First-principles data

BaSrCeZrO<sub>6</sub> (P2<sub>1</sub>), temperature: 300 / r2SCAN / lattice thermal conductivity κ<sub>L</sub> in the c direction at 300 K from the phonon BTE with the r2SCAN functional: 2.01 W/m-K
intermetallic CdPb<sub>2</sub>Bi<sub>2</sub> (I4/mmm) / r²SCAN+rVV10 / total magnetic moment per atom: 0.00 Bohr magnetons per atom
BaYCuTe<sub>3</sub> (barium yttrium copper telluride) (Cmcm) / HSE06 with spin-orbit coupling where it matters, at 300 K / hole density-of-states effective mass (HSE06): 0.37 m0 / conduction-band DOS effective mass from HSE06: 0.51 m0
CuIn<sub>3</sub>As<sub>2</sub>Se<sub>2</sub> (P-4m2) / r²SCAN+rVV10 / calculated density: 5.68 g/cm³ / ΔE vs. competing phases: 8 meV per atom / cohesive energy (E<sub>coh</sub>): 3.39 eV per atom / density of states at the Fermi level: 0.00 per eV per atom
stannite Cu2ZnSiS4 (I-42m) / r²SCANh / total magnetic moment per atom: 0.00 Bohr magnetons per atom
rock salt barium telluride (Fm-3m) / r²SCAN+rVV10 / formation energy per atom: -2.11 eV per atom; vs experiment: formation enthalpy = -269.6 kJ/mol
CuMnO2 (C2/m) / r2SCAN / total magnetic moment per atom: 0.00 Bohr magnetons per atom
CaCu<sub>3</sub>Sn<sub>4</sub>O<sub>12</sub> (calcium copper tin oxide) (Im-3) / a learned potential, harmonic, on a structure that the potential relaxed and DFT didn't / lowest Γ-point optical phonon frequency from a machine-learned potential (negative if imaginary): 104 cm⁻¹ / highest Γ-point phonon frequency without LO-TO splitting (machine-learning potential): 725 cm⁻¹ / MLIP-predicted frequency of the softest cell-doubling mode (negative for an unstable mode): 86 cm⁻¹ / largest imaginary phonon frequency from a machine-learning potential (given as negative, 0 if none): 0 cm⁻¹ / phonon ω<sub>max</sub> (MLIP): 750 cm⁻¹ / average phonon frequency from a machine-learning interatomic potential: 363 cm⁻¹
Nd<sub>5</sub>Co<sub>21</sub>B<sub>4</sub> (neodymium cobalt boride) (P6/mmm) / r2SCAN (remark: 4f moments left out; the magnetic order is undecided) / maximum local magnetic moment: 1.92 μB / saturation magnetization: 0.76 T / unsigned degree of spin polarisation at E<sub>F</sub>: 59 %; vs experiment: saturation moment per atom = 1.037 μB (saturation magnetization)
intermetallic Dy<sub>3</sub>MgIn (Cmcm), (111) slab / r2SCAN / surface energy γ: 1.15 J m⁻²
RbLuO<sub>2</sub> (rubidium lutetium oxide) (R-3m), temperature: 300 / Boltzmann equation in PBEsol / average phonon thermal conductivity at 300 K from Boltzmann transport with the PBEsol functional: 7.98 W/m-K / PBEsol Boltzmann-transport lattice thermal conductivity κ<sub>l</sub> along the lowest-κ direction at 300 K: 4.47 W/m-K / max/min anisotropy ratio of κ<sub>lat</sub> at 300 K from Boltzmann transport calculations using the PBEsol functional: 2.18 / mean relative phonon linewidth at 300 K (BTE, PBEsol): 2.06 % / coherence fraction κ<sub>C</sub>/κ<sub>L</sub> at 300 K (PBEsol, BTE): 1.87 %
CaCu<sub>4</sub>P<sub>3</sub> (calcium copper phosphide) (P4/mmm) / r2SCAN / RMS Fermi velocity v<sub>F</sub>,rms: 6.08 10⁵ m/s / a-axis plasma energy ħω_p: 4.13 eV / ω<sub>p</sub> (E ∥ b): 4.13 eV / intraband plasma frequency for c-axis polarisation: 4.43 eV